Simulation summary

Crystal	Space group	Functional	Result	measured
tetragonal niobium sesquioxide (Nb2O3)	P4/m, #83	r²SCAN	net spin moment 0.00 μ_B/atom	-
orthorhombic cesium gold telluride CsAuTe	Pmma, #51	GGA-PBE	atomic volume 45.4 Å³/atom	volume = 39.55 Å³/atom (diffraction)
Na2FeO4	Fd-3m	GGA-PBE	atomic volume 12.9 Å³/atom	-
monoclinic potassium palladium iridium fluoride KPdIrF7	C2/c, #15	r²SCAN	ρ 4.74 g/cm³; energy above the lowest-energy combination of other phases 29 meV per atom; cohesive energy per atom 3.73 eV atom⁻¹	-